## Ba2MgGe2 (#127)
PBE results
computed electronic band gap: 0.00 eV

## LiNdOS (#129)
PBE results
remark: 4f levels left out
computed electronic band gap: 3.02 eV

## Mg2MnO3 (#13)
HSE06 results
computed electronic band gap: 3.97 eV

## Zn2B2O5 (#2)
HSE06 results
computed electronic band gap: 5.76 eV

## AgHgSI (#24)
HSE06 results
computed electronic band gap: 1.55 eV

## Li2Ba6Cd2S9 (#164)
HSE06 results
computed electronic band gap: 2.51 eV

## BiBr3 (#14)
HSE06 results
computed electronic band gap: 3.38 eV

## Ag5SbS4Cl2 (#38)
HSE06 results
computed electronic band gap: 1.74 eV

## Li5BeAsS2 (P3m1)
HSE06 results
computed electronic band gap: 2.26 eV

## PbCu2O2 (#14)
r2SCAN results
computed electronic band gap: 1.40 eV
experiment: PbCu2O2 (C2/c): band gap = 1.7 eV (powder, optical measurement)

## Tm5CuSi2 (#63)
r2SCAN results
remark: 4f levels left out
computed electronic band gap: 0.00 eV

## RbClO3 (#160)
HSE06 results
computed electronic band gap: 6.88 eV

## 3R-NbSe2
HSE06 results
computed electronic band gap: 0.00 eV
experiment: NbSe2 (2H, P63/mmc): band gap = 0 eV (a metal, no gap)

## YBiCr2O8 (#22)
r²SCAN+U results
computed electronic band gap: 0.17 eV

## LiBO2 (#122)
DD-RSH-CAM results
computed electronic band gap: 11.68 eV
experiment: LiBO2 (P21/c): optical gap = 7.56 eV (vacuum-UV transmission cutoff)

## Rb2TeO4 (#139)
HSE06 results
computed electronic band gap: 3.00 eV

## SmMgAu2 (#225)
PBE results
remark: 4f levels left out
computed electronic band gap: 0.00 eV

## CaIr2O6 (#162)
PBE results
computed electronic band gap: 0.14 eV

## Yb3InF (#221)
r2SCAN results
computed electronic band gap: 0.00 eV

## Cu2ZnSnSe2S2 (#42)
HSE06 results
computed electronic band gap: 0.83 eV

## K2SrPb (#194)
r²SCAN+rVV10 results
computed electronic band gap: 0.00 eV

## LiAg2AlF6 (#225)
r2SCAN results
computed electronic band gap: 2.81 eV

## RbNi2AlO6 (#162)
r²SCAN+rVV10 results
computed electronic band gap: 1.96 eV

## Ra7SrO8 (#123)
r²SCAN+rVV10 results
computed electronic band gap: 2.13 eV

## Li2ZnGe (#216)
PBE results
computed electronic band gap: 0.00 eV

## cubic perovskite CsMgCl3
r²SCAN0 results
computed electronic band gap: 6.85 eV
experiment: CsMgCl3 (P63/mmc): band gap = 8.5 eV

## Na2SnSe2 (P-3m1)
HSE06 results
computed electronic band gap: 1.40 eV

## ordered Hf0.5Zr0.5I2 (#31)
HSE06 results
computed electronic band gap: 0.80 eV

## Ho2MgO4 (#227)
HSE06 results
remark: 4f levels left out
computed electronic band gap: 5.48 eV

## Sc3Ni4Si4 (Immm)
PBEsol results
computed electronic band gap: 0.00 eV

## CsFeTiO4 (Pmma)
r2SCAN results
computed electronic band gap: 2.69 eV

## KLi2CuO2 (#12)
HSE06 results
computed electronic band gap: 3.60 eV